When orthorhombic ZrCrP [#62] is calculated with DFT-PBE, the enthalpy of formation is -0.95 eV/atom.

We ran DFT-PBE on AgBiV4O12 [P-1] and found that its enthalpy of formation is -2.04 eV/atom.

When TiSiC2 [P-4m2] is calculated with SevenNet-0 (machine-learned potential), the enthalpy of formation is -0.21 eV/atom.

When cubic perovskite CsHgF3 is calculated with DFT-PBEsol, the enthalpy of formation is -2.02 eV/atom.

We ran DFT-PBE on monoclinic Pd2Au3Bi2Si3 [#10] (remark: doubtful: it includes the strain energy of another functional's geometry) and found that its enthalpy of formation is -0.02 eV/atom.

We ran DFT-PBEsol on monoclinic HfWO4 [#7] and found that its enthalpy of formation is -2.65 eV/atom.

When Al3Ga3WO12 [R3] is calculated with DFT-PBE, the enthalpy of formation is -2.22 eV/atom.

When trigonal Ta2NbMoCo8 [#156] is calculated with DFT-PBE, the enthalpy of formation is -0.15 eV/atom.

We ran MACE-MPA-0 (machine-learned potential) on alpha-MoB and found that its enthalpy of formation is -0.52 eV/atom. Measurements on it find a formation enthalpy of -104 kJ/mol (at 298 K).

When Ga2NP [P3m1] is calculated with PBE+D3(BJ), the enthalpy of formation is 0.02 eV/atom.

We ran RPBE on SrPbTiSnO6 [Pmm2] (remark: doubtful: it includes the strain energy of another functional's geometry) and found that its enthalpy of formation is -2.02 eV/atom.

We ran PET-OMat-S (machine-learned potential) on hexagonal NiCoIn [#194] and found that its enthalpy of formation is 0.19 eV/atom.

When tetragonal SrZrO3 is calculated with vdW-DF-C09, the enthalpy of formation is -3.64 eV/atom. Experimentally, SrZrO3 (Pnma) has a formation enthalpy of -1767.3 kJ/mol (298 K).

We ran MACE-MPA-0 (machine-learned potential) on tetragonal Y2MnCoPb2 [#115] and found that its enthalpy of formation is -0.17 eV/atom.

When orthorhombic Cr4OSe3Cl4 [#25] is calculated with DFT-PBE (remark: doubtful: it includes the strain energy of another functional's geometry), the enthalpy of formation is -0.97 eV/atom.

We ran DFT-PBE on cubic PbHfO3 [Pm-3m] and found that its enthalpy of formation is -2.48 eV/atom.